First-principles data

FeMnZr (space group #164) by DFT (r2SCAN) → cell volume per atom 16 Å³/atom
Al₈Mn₃O₁₈ (space group #13) by r2SCAN+U → ρ_calc 4.36 g/cc, energy above the lowest-energy combination of other phases 33 meV/atom
CsCl-type CuSc, compare: mixture by DFT-PBEsol → PBEsol equilibrium volume 16.52 Å³/atom, formation energy calculated with the PBEsol functional -0.271 eV atom⁻¹ [experimental value: volume = 17.26 Å³/atom (diffraction)]
Cu2Se (space group P43212) by hybrid DFT (HSE06) → calculated smallest direct gap 1.28 eV, ρ_calc 6.71 g/cc, energy above the lowest-energy combination of other phases -10 meV/atom [experimental value: Cu2Se (berzelianite, cubic, Fm-3m): density = 6.71 g/cm³ (specific gravity of mineral); Cu2Se (α, Fm-3m): band gap = 1.25 eV]
I₄InK₂Tl (space group #69) by DFT (r2SCAN) → E_f -1.1 eV atom⁻¹
K2LiMnF6 (space group C2/m) by r2SCAN+U → ρ_calc 3.19 g/cc, energy above the lowest-energy combination of other phases 17 meV/atom
OsPdTi₂ (space group #221) by DFT-PBE → ρ_calc 10.61 g/cc, energy above the lowest-energy combination of other phases 51 meV/atom, E_coh 6.24 eV atom⁻¹, total DOS at the Fermi energy 1.02 per eV per atom
Li2Y3CuGe3 (space group R3m) by DFT (r2SCAN) → ρ_calc 5.30 g/cc, E_coh 4.15 eV atom⁻¹, total DOS at the Fermi energy 0.157 per eV per atom
trirutile FeO₆Ta₂ by DFT-PBE → ρ_calc 8.02 g/cc, energy above the lowest-energy combination of other phases 32 meV/atom, E_coh 6.86 eV atom⁻¹ [experimental value: density = 7.9 g/cm³ (tapiolite, 298 K)]
B₃NiP₅ (space group #51) by DFT-PBE → net spin moment 0.0 μB per atom
AsKMn₂S (space group #63) by DFT (r2SCAN) → E_f -0.9 eV atom⁻¹
half-Heusler BiLiMg by HSEsol → calculated band gap 1.1 eV [experimental value: band gap = 0.4 eV (antifluorite type)]
Al₄Rh₃ (space group #123) by DFT-PBE → cell volume per atom 15 Å³/atom
Cl₉Cs₃Mo₂ (space group #160) by r2SCAN+U+rVV10 → E_f -1.8 eV atom⁻¹
GaGeNa₃O₅ (space group #33) by r2SCANh → calculated smallest direct gap 4.23 eV, ρ_calc 3.72 g/cc, energy above the lowest-energy combination of other phases 25 meV/atom
Mn₂SnTi (space group #225) by DFT (r2SCAN) → cell volume per atom 16 Å³/atom